DFT results

Formula, Symmetry, Case, Theory, Remark, θD from elastic constants [K], experimental value
B1 PbTe, -, -, PET-MAD-S 1.6 (machine-learned potential), -, 160.9, "Debye temperature = 176.7 K (rock salt, 0 K, from elastic constants, ultrasonic wave velocity)"
LuI3O9, "P21/c, #14", -, DFT (r2SCAN), -, 275.0, -
Ca2NiN2, "C2/m, #12", -, DFT-PBEsol, -, 440.5, -
Hf3Nb3Pt2, Pmm2, -, DFT-PBEsol, -, 321.3, -
Tl4IrS4, "C2/m, #12", -, DFT-PBEsol, -, 122.9, -
KCd2InS4, I-42m, -, DFT (r2SCAN), doubtful: it relaxed to a cell whose proportions differ from the given one's by over 8%, 170.1, -
In2CS, "I-42d, #122", -, DFT-PBEsol, -, 317.4, -
MoP, P63/mmc, -, DFT (r2SCAN), -, 620.9, "MoP (hexagonal WC-type, P-6m2): Debye temperature = 573 K (single crystal, calorimetric, specific heat)"
InAl2P3, "Imm2, #44", at the lattice parameters of InAl2As3, DFT (r2SCAN), -, 428.5, -
InScZnO4, "R3m, #160", -, DFT-PBEsol, -, 449.6, -
Ca3PbSe4, P4/mmm, -, vdW-DF-cx, -, 282.1, -
ScHfNi4Si2, Amm2, -, DFT (r2SCAN), -, 465.0, -
WAs, "Pnma, #62", at the lattice parameters of WP, DFT-PBEsol, -, 414.8, -
VCr2AlB4, Pmmm, -, DFT (r2SCAN), -, 1009, -
Mg3ZnSTe3, "R3m, #160", -, hybrid DFT (HSE06), -, 225.2, -
Au2Ag6As, Immm, -, DFT (r2SCAN), -, 185.9, -